Computed values

hexagonal NaGd3GeS7 (P6_3) / PBE+U / lattice constant a 10.07 Å / lattice constant c 5.878 Å; vs experiment: a = 9.865, c = 5.801 Å (hexagonal, single crystal)
monoclinic hafnium platinum selenide (HfPtSe4) (P2/m), -1.2% biaxial strain in the (100) plane / PBE+D3(BJ) / lattice constant a 5.944 Å / lattice constant b 3.698 Å / lattice constant c 6.036 Å / density 8.636 g/cm³ / mean distance to the nearest neighbour 2.572 Å / shortest distance from Pt to its first shell of neighbours 2.541 Å
Ba3GeO5 (I4/mcm), +0.5% biaxial strain in the (001) plane / PBE / lattice constant a 7.447 Å / lattice constant c 11.69 Å / density 5.784 g/cm³ / mean distance to the nearest neighbour 2.208 Å / shortest distance from Ba to its first shell of neighbours 2.655 Å / longest distance from Ba to its first shell of neighbours 3.099 Å; vs experiment: unstrained Ba3GeO5 (tetragonal): density 5.79 g/cm³
hexagonal yttrium ruthenium silicide (YRu3Si2) (P6/mmm) / PBEsol / lattice constant a 5.487 Å / lattice constant c 3.625 Å / density 7.876 g/cm³ / mean distance to the nearest neighbour 2.534 Å
monoclinic In3Ga3S2Se4 (Cm), -1% uniaxial strain along [100] / r2SCAN+D3(BJ) / lattice constant a 16.50 Å / lattice constant b 3.817 Å / lattice constant c 12.00 Å / density 4.980 g/cm³ / mean distance to the nearest neighbour 2.472 Å / shortest distance from Se to its first shell of neighbours 2.432 Å
Cr3Si-type V3As / PBEsol / lattice constant a 4.676 Å / density 7.398 g/cm³ / mean distance to the nearest neighbour 2.407 Å / shortest distance from As to its first shell of neighbours 2.614 Å / longest distance from As to its first shell of neighbours 2.614 Å; vs experiment: a = 4.75 Å (powder)
orthorhombic scandium indium aluminum nitride (Sc3InAlN5) (Imm2), -1.5% biaxial strain in the (001) plane / PBE / lattice constant a 3.119 Å / lattice constant b 4.454 Å / lattice constant c 15.88 Å / density 5.217 g/cm³ / mean distance to the nearest neighbour 2.169 Å / shortest distance from In to its first shell of neighbours 2.233 Å
beta-GaSe (P63/mmc), +2% biaxial strain in the (0001) plane / PBE+D3(BJ) / lattice constant a 3.847 Å / lattice constant c 15.76 Å / density 4.890 g/cm³ / mean distance to the nearest neighbour 2.473 Å / shortest distance from Ga to its first shell of neighbours 2.448 Å / longest distance from Ga to its first shell of neighbours 2.498 Å; vs experiment: unstrained GaSe (P63/mmc): a = 3.749, c = 15.907 Å; unstrained GaSe (hexagonal, P63/mmc): density 5.03 g/cm³
orthorhombic potassium tantalum niobium oxide (K3TaNb2O9) (Cmmm), +0.5% uniaxial strain along [010] / PBEsol / lattice constant a 5.627 Å / lattice constant b 17.00 Å / lattice constant c 3.986 Å / density 5.470 g/cm³ / mean distance to the nearest neighbour 2.158 Å / shortest distance from Nb to its first shell of neighbours 1.993 Å
In8Te2Se3S3 (P3m1), -1.6% uniaxial strain along [1-100] / PBE+D3(BJ) / lattice constant a 4.008 Å / lattice constant c 33.53 Å / density 5.309 g/cm³ / mean distance to the nearest neighbour 2.655 Å / shortest distance from Se to its first shell of neighbours 2.654 Å / longest distance from Se to its first shell of neighbours 2.666 Å
SnSiGeAs4 (P2) / PBE / lattice constant a 5.440 Å / lattice constant b 11.34 Å / lattice constant c 5.673 Å / density 4.927 g/cm³ / mean distance to the nearest neighbour 2.478 Å / β of the conventional cell 90.06 °
orthorhombic intermetallic Mo4IrPt2Ag (Pmm2), +1.5% biaxial strain in the (001) plane / r²SCAN / lattice constant a 2.784 Å / lattice constant b 4.557 Å / lattice constant c 9.816 Å / density 14.32 g/cm³ / mean distance to the nearest neighbour 2.764 Å / shortest distance from Ir to its first shell of neighbours 2.742 Å
chalcopyrite MgSiN2 (I-42d) / PBEsol / lattice constant a 4.609 Å / lattice constant c 7.994 Å / density 3.146 g/cm³ / mean distance to the nearest neighbour 1.840 Å / shortest distance from Mg to its first shell of neighbours 2.096 Å / longest distance from Mg to its first shell of neighbours 2.096 Å; vs experiment: MgSiN2 (Pna21): density 3140 kg/m³ (ceramic, 300 K)
Ge9Si5 (R3m), -1.6% biaxial strain in the (0001) plane / PBEsol / lattice constant a 3.881 Å / lattice constant c 67.99 Å / density 4.460 g/cm³ / mean distance to the nearest neighbour 2.383 Å / shortest distance from Si to its first shell of neighbours 2.341 Å / longest distance from Si to its first shell of neighbours 2.399 Å
monoclinic RuNi3Ge3Si (Pm), +2.4% biaxial strain in the (001) plane / PBEsol / lattice constant a 5.674 Å / lattice constant b 3.217 Å / lattice constant c 5.925 Å / density 8.031 g/cm³ / mean distance to the nearest neighbour 2.360 Å / shortest distance from Ni to its first shell of neighbours 2.287 Å
hexagonal TaMoS2Se2 (P-6m2), -1.5% biaxial strain in the (0001) plane / PBE+D3(BJ) / lattice constant a 3.235 Å / lattice constant c 12.40 Å / density 7.371 g/cm³ / mean distance to the nearest neighbour 2.490 Å / shortest distance from Mo to its first shell of neighbours 2.419 Å / longest distance from Mo to its first shell of neighbours 2.419 Å